According to r²SCAN, CdNiMg2 in Fm-3m, cubic has a second-order elastic constant C44 of 55.61 GPa and a Hill-averaged Poisson ratio of 0.323.
At the HSE06 level, Ag3PS4 in I-42m (-3% biaxial strain in the (001) plane) shows a calculated Eg (direct) of 2.591 eV, an elastic strain energy of 6.635 meV atom⁻¹ and a mean in-plane stress (negative in compression) of -1.614 GPa. Experiment gives unstrained Ag3PS4 (Pmn21) an optical gap of 2.43 eV (at room temperature, by diffuse reflectance).
According to HSE06+D3, CdI2-type nickel dioxide (uniaxial [1-100] strain of -0.8%) (remark: doubtful: two programs disagree under rVV10) has a length of lattice vector c of 4.598 angstrom.
According to LDA, PdFeZr2 in P4/mmm, tetragonal (spin spiral with a rotation angle of 120°) has a density of states N(E) averaged over approximately EF ± 0.4 eV of 1.035 states/eV per atom.
According to AM05, NiLuC2 in P4/nmm, tetragonal (remark: doubtful: it includes the strain energy of another functional's geometry) has an enthalpy of formation of -0.31 eV atom⁻¹.
According to SevenNet-0 (machine-learned potential), ZrAg2Ca2Se4S in Cm, monoclinic has a volume of 23.9 Å³/atom.
At the r2SCAN+D3(BJ) level, Sb2O3 in P21/m (remark: doubtful) shows a hole eff. mass (directional harmonic avg.) of 1.185 m_0.
According to B1WC, FePSe in P21/c, monoclinic (uniaxial [001] strain of +1.5%) has a calculated Eg of 1.21 eV.
At the r²SCAN level, Ga4AlP5 in I-4m2 (at 1.5 GPa) shows a unit-cell edge length a of 3.838 angstrom, a length of lattice vector c of 27.09 angstrom, a density of 3.834 g/cm³, a mean NN distance of 2.348 angstrom, a smallest first-neighbour distance of phosphorus of 2.347 angstrom and a maximum first-shell bond length around phosphorus of 2.352 angstrom.
According to HSEsol, TiCrP in P-62m (+2.4% biaxial strain in the (0001) plane, other dimensions held) has a calculated Eg of 0.00 eV.
According to HSE06, HfCuN2 in I41/amd, tetragonal has a calculated Eg of 0.00 eV.
According to PBEsol, NaCl-type gallium(II) telluride has a volume of 24.3 Å³/atom. As measured, GaTe (C2/m) has a volume of 29.94 Å³/atom (diffraction).